Simulation summary

Task: estimate the PET-OMat-S (machine-learned potential) result for Cr₂Si in P-3m1.
Answer: mean atomic volume 12.0 Å³/atom

Task: estimate the DFT (PBE) result for CoNi₃Ge₄ in R3.
Answer: mean atomic volume 13.0 Å³/atom

Q: What does MACE-MPA-0 (machine-learned potential) give for CuS in P4₂/mmc?
A: The mean atomic volume is 18.0 Å³/atom.
Experiment gives CuS (P63/mmc) a volume of 17.04 Å³/atom (diffraction).

Task: estimate the DFT (PBEsol) result for Ga₃AlO₆ in R3 (+3.6% strain applied along the [11-20] axis).
Answer: mean atomic volume 9.6 Å³/atom

Task: estimate the DFT (PBEsol) result for CsAg2Cl3 in Cmcm.
Answer: mean atomic volume 29.6 Å³/atom

Q: What does vdW-DF2 give for InGa3O6 in Cm (-3% uniaxial strain along [100])?
A: The mean atomic volume is 12.6 Å³/atom.

Q: What does DFT (r2SCAN) give for TiV₃O₈ in P2/m (at p = 5 GPa)?
A: The mean atomic volume is 9.8 Å³/atom.

Q: What does DFT (PBEsol) give for MnCoSn₂O₆ in R3 (-2.4% (0001) biaxial strain)?
A: The mean atomic volume is 11.2 Å³/atom.

Q: What does DFT (PBE) give for Zr₂CoCuSn₂ in P3m1?
A: The mean atomic volume is 19.2 Å³/atom.

Q: What does DFT (PBE) give for Ba₂H₆CoO₆ in P2₁/c (+2.4% (010) biaxial strain)?
A: The mean atomic volume is 11.3 Å³/atom.
Experiment gives unstrained Ba2H6CoO6 (P21/c) a volume of 10.73 Å³/atom (298 K, diffraction).

Task: estimate the DFT (PBEsol) result for Li₈HfO₆ in R-3 (at p = 3 GPa).
Answer: mean atomic volume 8.5 Å³/atom

Task: estimate the Vashishta (force field) result for 4H-SiC (at p = 4 GPa).
Answer: mean atomic volume 10.1 Å³/atom
In experiments on SiC (R3m) at ambient pressure, the volume is 10.33 Å³/atom (diffraction).

Q: What does AM05 give for SnSe₂O₆ in Pa-3?
A: The mean atomic volume is 15.9 Å³/atom.

Q: What does DFT (LDA) give for zincblende CdTe in F-43m?
A: The mean atomic volume is 32.5 Å³/atom.
When it is measured, the volume is 34.01 Å³/atom (diffraction).

Task: estimate the DFT (PBEsol) result for Sr₂ZrHfO₆ in P4mm.
Answer: mean atomic volume 13.9 Å³/atom

Task: estimate the optB88-vdW result for AgZn3 in P-6m2 (+1.2% biaxial strain in the (0001) plane).
Answer: mean atomic volume 16.2 Å³/atom

Q: What does rev-vdW-DF2 give for tetragonal BiFeO₃?
A: The mean atomic volume is 13.1 Å³/atom.
As measured, BiFeO3 (R3c) has a volume of 12.48 Å³/atom (diffraction).

Task: estimate the DFT (PBE) result for MoAl₅ in P6₃22.
Answer: mean atomic volume 15.5 Å³/atom
Experimentally, it has a volume of 15.43 Å³/atom (diffraction).

Q: What does PBE+D3(BJ) give for W₃MoS₇Se in P3m1 (-1.5% strain applied along the [1-100] axis)?
A: The mean atomic volume is 17.5 Å³/atom.

Task: estimate the rigid-ion Morse (force field) result for MgZn2O3 in Cm (+0.8% uniaxial strain along [100]).
Answer: mean atomic volume 11.8 Å³/atom

Q: What does DFT (PBEsol) give for OsSi in Pm-3m?
A: The mean atomic volume is 12.7 Å³/atom.
In experiments on OsSi (P213), the volume is 13.22 Å³/atom (diffraction).

Q: What does rVV10 give for WMo3Te8 in P-6m2 (-1% uniaxial strain along [11-20])?
A: The mean atomic volume is 26.4 Å³/atom.

Q: What does PET-OMAD-S (machine-learned potential) give for Hf3Si3N8 in P-6?
A: The mean atomic volume is 13.4 Å³/atom.

Q: What does MS2 give for D023 Pd₃Tl?
A: The mean atomic volume is 16.2 Å³/atom.

Task: estimate the LAK result for rocksalt ScN in Fm-3m.
Answer: mean atomic volume 11.7 Å³/atom
Experiment gives it a volume of 10.94 Å³/atom (diffraction).

Task: estimate the DFT (PBE) result for CuAu-ordered AlGaN₂.
Answer: mean atomic volume 11.2 Å³/atom

Task: estimate the PBE+U result for MnSb₂VO₆ in C2/c.
Answer: mean atomic volume 13.7 Å³/atom

Task: estimate the MACE-MPA-0 (machine-learned potential) result for Sr2ZrNbO6 in I4/m.
Answer: mean atomic volume 14.0 Å³/atom

Task: estimate the GFN1-xTB (tight binding) result for SnGe₃ in P6₃mc (-0.5% (0001) biaxial strain).
Answer: mean atomic volume 26.0 Å³/atom

Task: estimate the MACE-MPA-0 (machine-learned potential) result for SnSiGe₂ in P-4m2.
Answer: mean atomic volume 25.0 Å³/atom

Q: What does SevenNet-0 (machine-learned potential) give for La₂MoFeSi₂ in P-4m2?
A: The mean atomic volume is 21.6 Å³/atom.

Q: What does DFT (PBEsol) give for PtSn₄ in Ccce?
A: The mean atomic volume is 23.3 Å³/atom.
When PtSn4 (Ccce) is measured, the volume is 23.39 Å³/atom (diffraction).